CrI₂ (P2₁, #4), -2% uniaxial strain parallel to [100] by PBE+D3(BJ) → atomic volume 31 A^3/atom [measured: unstrained CrI2 (Cmc21): volume = 33.43 Å³/atom (diffraction)]
Sc2O2Se (I4/mmm), at 10 GPa by PET-OMat-S (machine-learned potential) → atomic volume 14 A^3/atom
Nb₃Ta₂N₅ (P-6m2, #187), (0001) biaxial strain, ε = -1.5% by r2SCAN meta-GGA → atomic volume 11 A^3/atom
B2 TiRu (Pm-3m) by PW91 → atomic volume 15 A^3/atom [measured: volume = 14.42 Å³/atom (diffraction)]
Cu₃Li (I4/mmm, #139), (110) biaxial strain, ε = -1% by PET-MAD-S 1.6 (machine-learned potential) → atomic volume 11 A^3/atom
Sn₃SSe₂ (P-3m1, #164) by SCAN → atomic volume 26 A^3/atom
δ′-NbN (P63/mmc) by PET-MAD-S 1.6 (machine-learned potential) → atomic volume 11 A^3/atom [measured: volume = 10.55 Å³/atom (diffraction)]
Cr2MoO9 (Cmmm) by GGA-PBE → atomic volume 14 A^3/atom
IrSb₃ (Im-3, #204), -1.6% uniaxial strain parallel to [111] by r2SCAN meta-GGA → atomic volume 25 A^3/atom [measured: unstrained IrSb3 (Im-3): volume = 24.76 Å³/atom (diffraction)]
Pd (Fm-3m, #225) by SevenNet-0 (machine-learned potential) → atomic volume 15 A^3/atom [measured: volume = 14.75 Å³/atom (diffraction)]
ilmenite-type LiAsO₃, (0001) biaxial strain, ε = -0.8% by PET-OMAD-S (machine-learned potential) → atomic volume 10 A^3/atom [measured: unstrained LiAsO3 (R-3): volume = 9.48 Å³/atom (diffraction)]
CdAuSb (F-43m, #216) by PET-OMat-S (machine-learned potential) → atomic volume 25 A^3/atom
MgCaO₂ (R-3m, #166) by GGA-PBE → atomic volume 12 A^3/atom
GaInPSb (Pmm2, #25) by GGA-PBE → atomic volume 28 A^3/atom
Ni3Fe (Fm-3m) by SevenNet-l3i5 (machine-learned potential) → atomic volume 11 A^3/atom [measured: Ni3Fe (Pm-3m): volume = 11.14 Å³/atom (diffraction)]
HgCu₂Ni (P4/mmm, #123) by GGA-PBEsol → atomic volume 13 A^3/atom
AgGa3 (Cmmm) by r2SCAN meta-GGA → atomic volume 17 A^3/atom
CuAl2SiO6 (P-3m1) by PBE+D3(BJ) → atomic volume 10 A^3/atom
AuAg₃Cl₄ (P-43m, #215) by optB88-vdW → atomic volume 28 A^3/atom
ZnCdTe₂ (P3m1, #156), (0001) biaxial strain, ε = -0.5% by PET-MAD-S 1.6 (machine-learned potential) → atomic volume 32 A^3/atom
CdSiBi2 (P-4m2) by PET-MAD-S 1.6 (machine-learned potential) → atomic volume 29 A^3/atom
HfZrO₄ (P4/mmm, #123) by SevenNet-0 (machine-learned potential) → atomic volume 11 A^3/atom
rutile-type RuO₂, (001) biaxial strain, ε = +2% by PET-OMAD-S (machine-learned potential) → atomic volume 11 A^3/atom [measured: unstrained RuO2 (P42/mnm): volume = 10.46 Å³/atom (diffraction)]
TiSiC₂ (P6₃mc, #186) by GGA-PBE → atomic volume 12 A^3/atom
Ga₂La (P6/mmm, #191) by GGA-PBEsol → atomic volume 23 A^3/atom [measured: volume = 23.72 Å³/atom (293 K, diffraction)]
AlInSb₂ (Pmn2₁, #31), (100) biaxial strain, ε = +0.75% by GGA-PBEsol → atomic volume 32 A^3/atom
Ru₂B₃ (P6₃/mmc, #194), (0001) biaxial strain, ε = +1% by PET-MAD-S 1.6 (machine-learned potential) → atomic volume 10 A^3/atom [measured: unstrained Ru2B3 (P63/mmc): volume = 9.36 Å³/atom (diffraction)]
Cd₂Hg₂SeSTe₂ (Pmm2, #25) by PET-OMAD-S (machine-learned potential) → atomic volume 30 A^3/atom
HgZn2Sn3P6 (P-4m2) by PET-MAD-S 1.6 (machine-learned potential) → atomic volume 24 A^3/atom
MoNbTe4 (P-6m2) by rev-vdW-DF2 → atomic volume 26 A^3/atom
Ru₂PS₂Br (P2₁, #4) by PET-MAD-S 1.6 (machine-learned potential) → atomic volume 16 A^3/atom
Sn₂Ge₅Si (P3m1, #156) by DFT-LDA → atomic volume 25 A^3/atom